First-principles data

formula & space group & system & method & melting point [K] & lab value \\
\hline
Cu$_{2}$O (copper oxide) & No. 224 & - & DFT (PBEsol) & 1105 & melting point 1230 °C (cubic) \\
InBr & Cmcm & at 3 GPa & r2SCAN meta-GGA & 609.7 & InBr (orthorhombic, Cmcm) at ambient pressure: melting point 563.15 K \\
rock-salt CaSe & Fm-3m & - & r2SCAN meta-GGA & 2514 & melting point 1400 °C \\
CoB (cobalt boride) & No. 62 & - & r2SCAN meta-GGA & 1878 & melting point 1733 K \\
chalcopyrite CdSiP$_{2}$ & - & - & r2SCAN meta-GGA & 1378 & melting point 1406 K \\
NaCl-type SrSe & - & at p = 8 GPa & r2SCAN meta-GGA & 3343 & SrSe (Fm-3m) at ambient pressure: melting point 1873 K (phase diagram) \\
galena (PbS) & Fm-3m & at 4 GPa & DFT (PBEsol) & 1595 & PbS (NaCl type, Fm-3m) at ambient pressure: melting point 1114 °C \\
ellisite (Tl$_{3}$AsS$_{3}$) & - & at p = 2 GPa & r2SCAN meta-GGA & 817.0 & Tl3AsS3 (R3m) at ambient pressure: melting point 598 K (DTA and sealed-tube runs) \\
cubic perovskite CsCaBr$_{3}$ & No. 221 & - & r2SCAN meta-GGA & 941.0 & melting point 1096 K (differential thermal analysis) \\
rock-salt CaO & Fm-3m & - & r2SCAN meta-GGA & 2945 & melting point 2927 °C, or 3200 K (lime) \\
LiF (lithium fluoride) & No. 225 & - & r2SCAN meta-GGA & 1178 & melting point 845 °C (cubic) \\
matlockite (PbFCl) & P4/nmm & at 4 GPa & r2SCAN meta-GGA & 1233 & PbFCl (P4/nmm) at ambient pressure: melting point 874 K \\
cubic Mg$_{2}$Ge & - & - & DFT (PBEsol) & 1103 & melting point 1388 K \\
rocksalt SrO & No. 225 & at p = 6 GPa & r2SCAN meta-GGA & 3459 & SrO (B1, Fm-3m) at ambient pressure: melting point 2938 K \\
rocksalt LiI & - & - & r2SCAN meta-GGA & 574.2 & melting point 742 K (evaluated literature value) \\
epsilon-CoSi & - & at p = 2 GPa & r2SCAN meta-GGA & 1976 & CoSi (P213) at ambient pressure: melting point 1733 K \\